DFT results

formula & space group & case & method & remark & result & lab value \\
\hline
half-Heusler YPtBi & - & neutral missing Bi atom, 24-atom host supercell, chemical potentials taken from the elemental phases & DFT-PBE & - & formation energy 3.0 eV & - \\
A15 Ta$_3$Sb & - & - & MACE-MPA-0 (machine-learned potential) & - & volume 19 Å³ per atom & volume 18.24 Å³/atom (diffraction) \\
TaMoN$_2$ & P$\bar{3}$m1 & neutral missing Ta atom, 36-atom host supercell, chemical potentials taken from the elemental phases & MACE-MPA-0 (machine-learned potential) & - & formation energy 0.9 eV & - \\
ordered NaCl$_{0.75}$Br$_{0.25}$ & Immm & neutral missing Br atom, -0.75% biaxial strain in the (100) plane, 32-atom supercell & r²SCAN+rVV10 & - & net spin moment of the cell 1 μB; largest spin moment on one atom 0.013 μB & - \\
Sn4PbS3Te2 & R3m & (11-20) surface, 6.5 Å film & DFT-PBE & - & surface energy 0.3 J/m² & - \\
Si$_4$C$_3$Sn & P3m1 & - & GFN1-xTB (tight binding) & - & elastic constant C33 281.7 GPa; elastic constant C44 52.12 GPa; highest zone-centre vibration of the computed cell 795.5 cm⁻¹ & - \\
Li$_2$CuAlAs$_2$ & R3m & (11$\bar{2}$0) facet, 4.1 Å thick & DFT-PBEsol & - & electron affinity 2.7 eV & - \\
TiPdGe & P31m & neutral missing Ti atom, 27-atom host supercell, chemical potentials taken from the elemental phases & DFT-PBEsol & - & formation energy 2.5 eV & - \\
TaNb$_5$Fe$_7$ & R3m & - & DFT-PBEsol & - & density of states within about 0.4 eV of the Fermi level 1.177 states/eV per atom; spin polarisation near the Fermi level -6.41 %; largest spin moment on one atom 1.253 μB; energy of mixing from Ta6Fe7 and Nb6Fe7 in the R-3m structure 0.234 meV/atom & - \\
GeSi$_2$N$_4$ & P2$_1$/m & (010) facet, 5.9 Å thick & DFT-PBEsol & - & calculated band gap 1.6 eV & - \\
BiSbSe$_2$Te & - & neutral missing Se atom (next to 2 Bi and 1 Sb) in a sheet, calculated in a cell of 20 atoms & HSE06@PBE & - & electron affinity 4.4 eV & - \\
PtNiAl$_3$ & P3m1 & Ga atom occupying a Ni lattice site, site fraction 1/6 & DFT (LDA) & doubtful: it includes the strain energy of another functional's geometry & substitution energy 1.7 eV & - \\